Computed values

We ran HSE on Ni2VTaO6 in R3 and found that its formation energy is -2.32 eV atom⁻¹. We ran GGA-PBEsol on Sc4CSeS2 in Imma (Imma order with 46% unlike pairs) and found that its average volume per atom is 16.6 Å3/atom. We ran GGA-PBEsol on B2Al2AsSb3 in No. 42 and found that its average volume per atom is 21.9 Å3/atom. When TiSn2S6 in No. 148 is calculated with r2SCAN+D3(BJ), the average volume per atom is 22.0 Å3/atom. We ran MACE-MPA-0 (machine-learned potential) on Zn2AlPN4 in No. 82 and found that its stiffness matrix element C44 is 134.9 GPa, its polycrystalline Poisson's ratio ν (Hill average) is 0.273, its longitudinal sound velocity vl (polycrystalline) is 7.541 km/s, its aggregate shear-wave velocity VS is 4.212 km/s and its θD from elastic constants is 634.0 K. We ran HSE on BaCaY4O8 in No. 216 and found that its bulk elastic modulus is 115 GPa. As measured, C11H20N2O3 (P1) has a = 6.006, b = 6.878, c = 7.972 Å (single crystal, 298 K, single-crystal X-ray diffraction, on the paper's own axes). When C11H20N2O3 in No. 1 (at a pressure of 4 GPa) is calculated with r2SCAN+D3(BJ), the unit-cell edge length a is 5.533 Å, the unit-cell parameter b is 6.736 Å, the lattice parameter c is 7.095 Å, the calculated density is 1.528 g cm⁻³, the mean NN distance is 1.124 Å and the shortest H–neighbor distance in the first coordination shell is 1.065 Å. We ran GGA-PBEsol on TaNbRe4Mo2 in P-4m2 and found that its average volume per atom is 15.4 Å3/atom.